First-principles data

cubic Cs2LiBiBr6 (Fm-3m, No. 225) by HSEsol => calculated lowest direct bandgap 4.08 eV, crystallographic density Dx 4.70 g/cm^3, decomposition energy (negative if stable) 6 meV per atom
trigonal La3Mn2NbO9 (P321, No. 150) by r2SCAN+U => E_form -3.14 eV/atom
TiVF6 (P-1) by r2SCAN+U => crystallographic density Dx 3.26 g/cm^3
MgSnF6 (Fm-3m) by r2SCAN+rVV10 => volume per atom 15.2 A^3/atom
cubic Cs2SbBr6 (Fm-3m, No. 225) by HSEsol => magnetic moment per atom 0.00 Bohr magnetons per atom
triclinic CaCeMoO6 (P-1, No. 2), spin polarisation off by r2SCAN+U => E_form -2.95 eV/atom
trigonal Cs2Pd3TlS2 (P-3m1, No. 164) by r²SCAN => crystallographic density Dx 5.76 g/cm^3, decomposition energy (negative if stable) 104 meV per atom, cohesive energy per atom 3.36 eV/atom, DOS(EF) 0.26 per eV per atom
triclinic KBS2O8 (P1, No. 1), compare: structure by BEEF-vdW => BEEF-vdW formation energy -1.580 eV/atom, formation energy uncertainty from the BEEF-vdW ensemble 0.131 eV/atom, ensemble spread of the energy difference from the lower-energy structure in the trial report 9 meV per atom, ensemble probability of a negative energy relative to the trial's reported lower-energy structure 0.0 %
orthorhombic barium vanadium trisulfide (Cmc21, No. 36) by r2SCAN+rVV10 => volume per atom 22.4 A^3/atom; vs measured: volume 21.73 Å³/atom (diffraction)
K2MoCl4 (P4/mmm) by r²SCAN => crystallographic density Dx 2.56 g/cm^3, decomposition energy (negative if stable) 41 meV per atom, cohesive energy per atom 3.54 eV/atom
tetragonal Na2W5O15 (I4mm, No. 107), spin polarisation off by r²SCAN => crystallographic density Dx 6.91 g/cm^3, cohesive energy per atom 6.09 eV/atom, DOS(EF) 0.106 per eV per atom
2H-stannic sulfide (P-3m1, No. 164) by r²SCAN => volume per atom 24.4 A^3/atom